Within DD-RSH-CAM with spin-orbit coupling, CaHgO$_2$ (space group R-3m) is found to have a calculated band gap of 5.16 eV. Within r2SCAN+rVV10, MnIrO$_4$ (space group Cmmm) is found to have a calculated band gap of 0.00 eV. Mg$_3$TeO$_6$ (space group R-3) was studied in r2SCAN+rVV10, where its calculated band gap equals 4.05 eV. Pb$_3$GeS$_4$ (space group Pmn2$_1$) was studied in HSE, where its calculated band gap equals 1.26 eV. ZrSnO$_3$ (space group R-3) was studied in G0W0 with spin-orbit coupling, where its calculated band gap equals 3.87 eV. CaRh2O4 (space group Pnma) was studied in r2SCANh, where its calculated band gap equals 2.27 eV. Within HSE, La$_3$SbN$_2$ (space group Pmmn) is found to have a calculated band gap of 0.22 eV. CsAgNpS$_3$ (space group Cmcm) was studied in HSE, where its calculated band gap equals 2.02 eV. Within an optimally tuned hybrid with spin-orbit coupling, α-SnSe (space group Pnma) is found to have a calculated band gap of 1.02 eV. When it is measured, the band gap is 0.9 eV (orthorhombic GeS type). AuSiP (space group R3m) was studied in HSE, where its calculated band gap equals 1.38 eV. Sr2CdAs2 (space group Cmc21) was studied in r²SCAN, where its calculated band gap equals 0.97 eV. Within HSE, Nd3NS3 (space group Pnma) (remark: 4f levels left out) is found to have a calculated band gap of 1.91 eV. Within HSE, Y$_4$Al$_4$O$_{11}$ (space group P1) is found to have a calculated band gap of 2.76 eV. Within DD-RSH-CAM with spin-orbit coupling, PbTi$_3$O$_7$ (space group P2$_1$/m) is found to have a calculated band gap of 4.03 eV. BeGeAsP (space group Cc) was studied in G0W0 with spin-orbit coupling, where its calculated band gap equals 1.54 eV. Within GGA-PBEsol, VCoAs (space group Pnma) is found to have a calculated band gap of 0.00 eV. olivine Mg$_2$GeO$_4$ was studied in DD-r2SCANH with spin-orbit coupling, where its calculated band gap equals 7.44 eV. Experiment gives Mg2GeO4 (spinel, Fd-3m) an optical gap of 5.1 eV (film, spectroscopic ellipsometry). Ho$_2$O$_2$S (space group P-3m1) was studied in r²SCAN (remark: 4f levels left out), where its calculated band gap equals 3.40 eV. HfSnO$_3$ (space group R-3) was studied in HSE06+D3, where its calculated band gap equals 2.92 eV. C$_{10}$N$_2$SeF$_6$ (space group P2$_1$) was studied in DD-r2SCANH with spin-orbit coupling, where its calculated band gap equals 3.70 eV. Within HSE, CuGeSiP$_3$ (space group Cm) is found to have a calculated band gap of 0.38 eV. Within HSE, bixbyite In$_2$O$_3$ (space group Ia-3) is found to have a calculated band gap of 2.60 eV. In experiments on it, the band gap is 2.8 eV (cubic, direct). Ca3NF3 (space group Pm-3m) was studied in r2SCAN+rVV10, where its calculated band gap equals 2.50 eV. Within G0W0 with spin-orbit coupling, LiTaTeO$_6$ (space group R3) is found to have a calculated band gap of 4.84 eV.